* AgAsO$_2$ (C2, no. 5), +1.5% strain along [001], no Poisson relaxation: PW91 energy relative to the unstrained cell 0.752 meV/atom, uniaxial stress, positive in tension 0.893 GPa
* La2NiTiO6 (P4/mmm), at 6 GPa: rev-vdW-DF2 density of states within about 0.2 eV of the Fermi level 0.188 states/eV per atom, spin polarisation near the Fermi level 6.35 %, largest spin moment on one atom 0.356 μB [experiment: La2NiTiO6 (P21/c) at ambient pressure: ordered moment = 2.05 μB (for Ni, 1.5 K, neutron powder diffraction)]
* Sc$_3$In$_3$AlN$_7$ (Cm, no. 8): GGA-PBEsol volume 11 Å³ per atom
* L10 TiGa, under biaxial strain of +2.4% in the (001) plane: SevenNet-0 (machine-learned potential) (remark: without LO-TO splitting) top optical phonon 196 cm⁻¹
* Hf$_2$CSi (Pmmn, no. 59), under an applied pressure of 3 GPa: GGA-PBEsol volume 15 Å³ per atom
* KNiPS$_4$ (P4$_2$/mnm, no. 136), under biaxial strain of +2% in the (001) plane: GGA-PBE mean electron mass 1.26 electron masses
* PdSe2O5 (C2/c), -3% biaxial strain in the (010) plane: rev-vdW-DF2 volume 14 Å³ per atom [experiment: unstrained PdSe2O5 (C2/c): volume = 14.49 Å³/atom (193 K, diffraction)]
* ScGaN2 (Cm): LDA (remark: doubtful) mean electron mass 0.75 electron masses